Computed values

B₂PAs (Cm, No. 8) by GFN1-xTB (tight binding) → calculated bandgap energy 2.16 eV
SrY₂Cl₈ (P4/mmm, No. 123) by vdW-DF-C09 (remark: without LO-TO splitting) → highest Γ-point phonon frequency 275 1/cm
Zr₃O (R3̄c, No. 167), +2.25% uniaxial strain along [11-20], other dimensions held by r2SCAN → density of states within about 0.2 eV of the Fermi energy 0.397 states/eV per atom, energy difference ΔE with respect to the unstrained lattice 5.944 meV per atom, tension-positive uniaxial stress 4.596 GPa
A15-type V₃Ge by PBEsol → volume 13.0 Å³/atom; vs measured: volume 13.48 Å³/atom (diffraction)
C₂₈H₁₂F₄N₄O₂S₂ (P1̄, No. 2), at 4 GPa by HSE06+D3 → cell parameter a 6.443 Å, unit-cell parameter b 7.520 Å, c lattice constant 11.22 Å, calculated density 1.944 g cm⁻³, mean nearest-neighbour (NN) spacing 1.232 Å, shortest F–neighbor distance in the first coordination shell 1.325 Å; vs measured: C28H12F4N4O2S2 (P-1): a = 7.971, b = 11.72, c = 7.066 Å (single crystal, 298 K, single-crystal X-ray diffraction, on the paper's own axes)
W2IrPtNi2 (P4mm) by HSE06 → K0 281 GPa
brookite TiO2 (Pbca) by HSE06 → calculated minimum direct band gap 3.799 eV; vs measured: band gap 3.2 eV (brookite, direct)
Ba₂MoAgO₆ (C2/m, No. 12) by optB88-vdW → density of states within about 0.2 eV of the Fermi energy 0.371 states/eV per atom
Mo₃Se₂S₂Te₂ (Cm, No. 8) by HSE06 → me* 0.62 m_e
SiSe2 (P-3m1) by rev-vdW-DF2 → polycrystalline shear modulus in the Voigt-Reuss-Hill approximation 26.64 GPa, VRH Young's modulus 65.28 GPa, relative energy vs. the I4̄2d polymorph 65.35 meV per atom, isotropic Poisson ratio (VRH) 0.225
BaSrAu2S2F2 (P4mm) by SevenNet-0 (machine-learned potential) → volume 20.6 Å³/atom
LaNi (Cmcm, No. 63), +2% biaxial strain in the (001) plane by r²SCAN+rVV10 → calculated bandgap energy 0.00 eV; vs measured: unstrained LaNi (Cmcm): band gap 0 eV (a metal, no gap)
MoAu₅ (P2/m, No. 10) by PBEsol → K0 173 GPa
Hf2Co6C (Fm-3m), no spin by PBEsol → density of states within about 0.2 eV of the Fermi energy 0.972 states/eV per atom, E − E(FM start) 10.19 meV per Co atom
Sc6MgZnO2 (Fm-3m), +0.8% biaxial strain in the (110) plane by PET-OMat-S (machine-learned potential) → volume 17.7 Å³/atom
Lu₂Mo₂C₃ (C2/m, No. 12), +0.75% biaxial strain in the (001) plane by PBEsol+SOC → density of states within about 0.2 eV of the Fermi energy 0.320 states/eV per atom
Mg₄La₄CdHg₃In₄ (P4̄3m, No. 215) by PET-OMat-S (machine-learned potential) → polycrystalline shear modulus in the Voigt-Reuss-Hill approximation 18.12 GPa, VRH Young's modulus 48.56 GPa, elastic tensor component C11 70.48 GPa, elastic tensor component C12 40.77 GPa, elastic tensor component C44 20.69 GPa, isotropic Poisson ratio (VRH) 0.340
CaRh₃Ge₂ (P6/mmm, No. 191), -3% uniaxial strain along [0001] by LDA → calculated bandgap energy 0.00 eV
Ba₂Ni₄Zn₃Ga (P4̄m2, No. 115) by r2SCAN → enthalpy of formation -0.11 eV/atom
VZr2TaSi4 (Pmmm), at 12 GPa by r2SCAN → volume 14.9 Å³/atom
MnAl (Pm3̄m, No. 221), -1.5% uniaxial strain along [111] by r2SCAN → magnetic moment 1.57 μB per atom
Cl (Cmce, No. 64) by GLLB-SC → calculated bandgap energy 4.89 eV
Mn₄CoIr₇ (C2, No. 5) by MACE-MPA-0 (machine-learned potential) (remark: not the ground state; without LO-TO splitting) → highest Γ-point phonon frequency 210 1/cm
SmNiRuGe₂ (I4̄m2, No. 119) by PBEsol (remark: without LO-TO splitting) → highest Γ-point phonon frequency 291 1/cm